Formula & Symmetry & Case & Theory & Result & lab value \\
\hline
Ba$_2$O$_6$TaTi & P4/mmm, no. 123 & -3% biaxial strain in the (001) plane, other dimensions held & PBE+rVV10L & near-Fermi-level density of states (DOS, window half-width ≈ 0.2 eV) 0.209 states/eV per atom; total energy per atom referenced to zero strain 36.92 meV per atom; average in-plane normal stress (+ tensile, − compressive) -15.48 GPa & - \\
Au$_2$Mn & I4/mmm, no. 139 & - & r²SCAN & near-Fermi-level density of states (DOS, window half-width ≈ 0.2 eV) 0.313 states/eV per atom; mean magnitude of the group velocity on the Fermi surface 8.758 10⁵ m/s; spin polarization near E$_F$ -12.60 %; maximum site-projected spin moment 4.030 Bohr magnetons & ordered moment = 3.6 μB (powder, for Mn, 0 K, neutron diffraction) \\